Computed values

[SevenNet-0 (machine-learned potential)] MnNi3Ga2 in #164, -0.75% (0001) biaxial strain: lowest optical phonon at the zone centre (negative if imaginary) = 80.26 cm⁻¹
[PBEsol] MgCd2HgTe4 in I-42m: volume = 34.0 Å³/atom
[WC] HfNbO4 in I-4m2, at 12 GPa: computed band gap = 0.00 eV
[PBEsol] Cu2GaAlSe4 in #82, +3.6% [110]/[001] shear strain: energy relative to the unstrained cell = 3.576 meV/atom, shear stress = 1.488 GPa
[r²SCAN-L] aluminum oxide in #148: volume = 8.9 Å³/atom; vs observed: Al2O3 (R-3c): volume 8.50 Å³/atom (diffraction)
[LDA] RbLi2BiBr3Cl3 in #1 (remark: doubtful: it includes the strain energy of another functional's geometry): energy of mixing from RbLi2BiCl6 and RbLi2BiBr6 in the R-3 structure = -0.827 meV/atom
[HSE06+D3] ZrSSe in #186: density = 4.490 g/cm³, mean distance to the nearest neighbour = 2.598 Å, lattice constant a = 3.717 Å, lattice constant c = 12.50 Å, shortest distance from Zr to another atom = 2.554 Å
[r²SCAN+D3(BJ)] BaZn2Sb in #99: density of states within about 0.2 eV of the Fermi level = 0.511 states/eV per atom, mean Fermi velocity = 4.102 10⁵ m/s
[GFN1-xTB (tight binding)] In4As3Bi in #38: lowest optical phonon at the zone centre (negative if imaginary) = -27.47 cm⁻¹
[HSE06] InGe2 in C2/m (remark: doubtful): energy of formation = 0.31 eV/atom
[PBEsol] Cu3Au2Sn in #12, -3% (010) biaxial strain (remark: without LO-TO splitting): top optical phonon = 192 cm-1
[PET-OMat-S (machine-learned potential)] AuSn2 in #166, +2.25% [11-20]/[0001] shear strain: energy relative to the unstrained cell = 0.124 meV/atom, shear stress = 0.069 GPa
[MS-PBEl] Sr2CaNi3Si6 in C2/m: computed band gap = 0.00 eV
[PBEsol+DMFT] Ti3W5 in #229: largest lasting moment of a d shell in the paramagnet = 0.150 μB, largest instantaneous moment of a d shell = 1.596 μB, mass enhancement of the quasiparticles = 1.064
[DD-r²SCANH] Sr2SnO4 in P21/m: computed smallest direct gap = 5.730 eV; vs observed: Sr2SnO4 (Cmce): optical gap 4.6 eV (roughly, at an unstated temperature, by optical absorption)
[HSE06] LaAlSe2 in #31: lowest optical phonon at the zone centre (negative if imaginary) = 62.55 cm⁻¹
[HSE06] NiPtAs2 in #164: volume = 15.6 Å³/atom
[evGW@r²SCAN] Cs2RuO2Cl4 in I4/mmm: computed smallest direct gap = 5.231 eV
[HSE06] Ti5MoAu2 in #115: energy of formation = -0.30 eV/atom
[r²SCAN] PbSnSe2 in P4/mmm, +1.6% biaxial strain in the (001) plane, other dimensions held: energy relative to the unstrained cell = 6.139 meV/atom, mean in-plane stress, positive in tension = 2.057 GPa
[r²SCAN] Cd3In3P3Se2S in #8, at a pressure of 1 GPa (remark: without LO-TO splitting): top optical phonon = 349 cm-1
[r²SCAN] Co4Si3Ge5 in #215: energy of formation = -0.14 eV/atom
[PET-OMat-S (machine-learned potential)] In4N2S2Se in #12: energy of formation = -0.12 eV/atom
[LDA+SOC] MgSiPSb in #24: mean electron mass = 0.20 m_e
[PET-OMAD-S (machine-learned potential)] anti-CdCl2-type diyttrium carbide, +1.6% (0001) biaxial strain: volume = 22.8 Å³/atom; vs observed: unstrained Y2C (R-3m): volume 22.71 Å³/atom (diffraction)
[PBEsol] L12 Pt3Pb in Pm-3m: lowest optical phonon at the zone centre (negative if imaginary) = 84.50 cm⁻¹
[PBEsol] Ca3Se2Te in #164: elastic Debye temperature = 301.9 K
[r²SCAN-L] Y4AgAl3 in #139: volume = 23.5 Å³/atom
[r²SCAN] NaNCO in #160: lattice constant a = 3.561 Å, lattice constant c = 15.07 Å, density = 1.956 g/cm³, mean distance to the nearest neighbour = 1.504 Å, shortest distance from O to its first shell of neighbours = 1.225 Å, longest distance from O to its first shell of neighbours = 1.225 Å; vs observed: a = 3.576, c = 15.1 Å, density 1.937 g/cm³ (F5_1 type)
[WC] NbVPt8 in #65, at the lattice parameters of NbVAu8: computed band gap = 0.00 eV
[r²SCAN+D3(BJ)] tungsten sulfoselenide in #164, (4+4) SL (remark: doubtful): lattice thermal conductivity along the c axis at 300 K = 1.335 W/(m K)
[TM] Pd7Co in #225: volume = 14.3 Å³/atom